Calculated properties

Compound & Symmetry & Case & Theory & Remark & Result & lab value \\
\hline
SnMn₂ZnO₆ & R3, rhombohedral & - & PBEsol & - & maximum atom-resolved spin moment 3.724 μ_B & - \\
VMoF6 & R-3 & (10-10) surface, 4.5 Å film & HSE06 & - & maximum atom-resolved spin moment 1.977 μ_B & - \\
MnBa₃Sb₂O₆ (101̄0) surface & P3̄m1, trigonal & 15.0 Å film & PBEsol & doubtful & maximum atom-resolved spin moment 3.815 μ_B & - \\
VHfF₆ & Fm3̄m, cubic & - & LDA+U & - & maximum atom-resolved spin moment 2.249 μ_B & - \\
Al₅CoIr₄ (110) surface & P4/mmm, tetragonal & 6.3 Å film & r2SCAN & doubtful & maximum atom-resolved spin moment 1.186 μ_B & - \\
CuSrO₆I (112̄0) surface & P312, trigonal & 7.7 Å film & r2SCAN & - & maximum atom-resolved spin moment 0.654 μ_B & - \\
FeRuMg₂O₆ & R3, rhombohedral & - & PBEsol+SOC & doubtful & maximum atom-resolved spin moment 3.533 μ_B; magnitude of the largest atomic orbital magnetic moment 0.033 μ_B & - \\
CuSiO₃ & P2₁/m, monoclinic & - & rev-vdW-DF2 & not the ground state & maximum atom-resolved spin moment 0.634 μ_B & - \\
CoCu3Al & I4mm & (110) surface, 7.5 Å film & HISS & doubtful: the result may owe much to the strain of another method's geometry & maximum atom-resolved spin moment 2.377 μ_B & - \\
tetragonal WNiSr₂O₆ & - & Cu at the Ni position (Cu_Ni), 1 in 4 & r2SCAN & doubtful & maximum atom-resolved spin moment 1.689 μ_B & - \\
Hf₂Ba₃O₇ & I4/mmm, tetragonal & Lu at the Hf position (Lu_Hf), 1 in 4 & MS-PBEl & - & maximum atom-resolved spin moment 0.233 μ_B & - \\
pyrochlore Ti₂Lu₂O₇ & Fd3̄m, cubic & W at the Ti position (W_Ti), 1 in 8 & HSE06 & doubtful: differences from other cells or methods may come from unequal k-meshes, smearings or other settings & maximum atom-resolved spin moment 1.026 μ_B & - \\
SrSi2-type BaSi₂ & - & Cr at the Si position (Cr_Si), 1 in 16 & PBEsol & - & maximum atom-resolved spin moment 3.261 μ_B & - \\
CoC₄N₆ & P4₂/mnm, tetragonal & - & PBEsol+SOC & - & maximum atom-resolved spin moment 2.489 μ_B; magnitude of the largest atomic orbital magnetic moment 0.177 μ_B & CoC4N6 (Pnnm): ordered moment = 2.67 μB (for Co, neutron powder diffraction) \\
Gd₂Si₂O₇ & P2₁/c, monoclinic & - & PBEsol & - & maximum atom-resolved spin moment 6.861 μ_B & - \\
ReCsCl₆ & - & (112̄0) slab, about 14 Å thick (on the ordered crystal's own axes), with I for the outermost Cl & PBEsol & - & maximum atom-resolved spin moment 1.284 μ_B & - \\